First-principles data

We ran HSE06 on Cu$_{2}$InGaTe$_{4}$ (space group I$\bar{4}$) and found that its computed direct gap E$_{g}$^dir is 1.21 eV, its computed fundamental gap including spin–orbit effects is 0.95 eV, its density is 5.86 g cm⁻³ and its E$_{hull}$ (compound itself excluded from the hull) is 4 meV/atom. In experiments on Cu2InGaTe4 (alloy, I-42d), the band gap is 1.27 eV (film, optical absorption). We ran HSE06 on LaBi$_{3}$Te$_{6}$ (space group P2$_{1}$/m) and found that its computed direct gap E$_{g}$^dir is 1.15 eV, its computed fundamental gap including spin–orbit effects is 0.25 eV, its density is 7.03 g cm⁻³ and its E$_{hull}$ (compound itself excluded from the hull) is 17 meV/atom. We ran HSE06 on AgZnGaSe3 (space group C222) and found that its computed direct gap E$_{g}$^dir is 1.29 eV and its computed fundamental gap including spin–orbit effects is 1.20 eV. We ran HSE06 on HfSe$_{2}$S (space group P2$_{1}$/m) and found that its computed direct gap E$_{g}$^dir is 1.47 eV and its computed fundamental gap including spin–orbit effects is 1.20 eV. We ran HSE06 on ZnScAlO$_{4}$ (space group Cmcm) and found that its computed direct gap E$_{g}$^dir is 4.70 eV. When CaAl$_{2}$H$_{8}$ (space group P2$_{1}$/c) is calculated with HSE06, the computed direct gap E$_{g}$^dir is 4.16 eV, the density is 1.57 g cm⁻³ and the E$_{hull}$ (compound itself excluded from the hull) is 29 meV/atom. We ran HSE06 on Y$_{2}$O$_{2}$(O$_{2}$) (space group C2/m) and found that its computed direct gap E$_{g}$^dir is 5.91 eV and its computed fundamental gap including spin–orbit effects is 5.74 eV. When Ge$_{2}$As$_{2}$Se$_{5}$ (space group P$\bar{3}$m1) is calculated with HSE06+D3, the computed direct gap E$_{g}$^dir is 0.63 eV, the computed fundamental gap including spin–orbit effects is 0.57 eV, the density is 5.95 g cm⁻³ and the E$_{hull}$ (compound itself excluded from the hull) is 76 meV/atom. When V3MoO6 (space group R32) is calculated with HSE06, the computed direct gap E$_{g}$^dir is 0.80 eV. When Ca$_{4}$IrO$_{6}$ (space group R$\bar{3}$c) is calculated with HSE06, the computed direct gap E$_{g}$^dir is 1.31 eV. When Ga$_{2}$SnTe (space group I$\bar{4}$2d) is calculated with HSEsol, the computed direct gap E$_{g}$^dir is 0.71 eV, the density is 5.51 g cm⁻³ and the E$_{hull}$ (compound itself excluded from the hull) is 36 meV/atom. When Mg$_{2}$NbN$_{3}$ (space group C2/c) is calculated with HSE06, the computed direct gap E$_{g}$^dir is 2.52 eV. When ZnInAsSe (space group R3m) is calculated with HSE06, the computed direct gap E$_{g}$^dir is 1.02 eV. When baddeleyite-type niobium oxynitride (space group P2$_{1}$/c) is calculated with HSE06, the computed direct gap E$_{g}$^dir is 2.89 eV. In the lab, NbON (P21/c) shows a band gap of 2.1 eV (film). We ran HSE06 on InNb$_{3}$O$_{9}$ (space group P2$_{1}$) and found that its computed direct gap E$_{g}$^dir is 4.59 eV, its computed fundamental gap including spin–orbit effects is 4.48 eV, its density is 5.60 g cm⁻³ and its E$_{hull}$ (compound itself excluded from the hull) is 68 meV/atom. We ran HSE06 on Ca$_{2}$Ga$_{2}$GeO$_{7}$ (space group P2$_{1}$) and found that its computed direct gap E$_{g}$^dir is 5.11 eV, its computed fundamental gap including spin–orbit effects is 5.00 eV, its density is 4.12 g cm⁻³ and its E$_{hull}$ (compound itself excluded from the hull) is 23 meV/atom. We ran HSE06 on Bi$_{3}$InSn$_{2}$Se$_{8}$ (space group C2/m) and found that its computed direct gap E$_{g}$^dir is 0.75 eV and its computed fundamental gap including spin–orbit effects is 0.09 eV. We ran HSE06 on Bi4Ti3O12 (space group I4/mmm) and found that its computed direct gap E$_{g}$^dir is 3.78 eV. We ran HSE06 on Cu$_{2}$BeGeSe$_{4}$ (space group I$\bar{4}$2m) and found that its computed direct gap E$_{g}$^dir is 0.88 eV, its density is 5.33 g cm⁻³ and its E$_{hull}$ (compound itself excluded from the hull) is 24 meV/atom. When LaAsO$_{3}$ (space group P2$_{1}$/m) is calculated with HSE06, the computed direct gap E$_{g}$^dir is 3.96 eV. When Cs$_{2}$Bi$_{4}$Se$_{7}$ (space group P2$_{1}$/m) is calculated with HSE06, the computed direct gap E$_{g}$^dir is 1.29 eV and the computed fundamental gap including spin–orbit effects is 0.73 eV. We ran HSE06 on Cu$_{2}$HgSnSe$_{2}$S$_{2}$ (space group C2) and found that its computed direct gap E$_{g}$^dir is 0.53 eV and its computed fundamental gap including spin–orbit effects is 0.51 eV. We ran HSE06 on TeSO$_{4}$ (space group Cc) and found that its computed direct gap E$_{g}$^dir is 4.55 eV. We ran HSE06 on TeSe4 (space group Cc) and found that its computed direct gap E$_{g}$^dir is 1.33 eV. Experiment gives Te0.2Se0.8 (alloy, P3121) a band gap of 1.53 eV (film, transmittance and reflectance).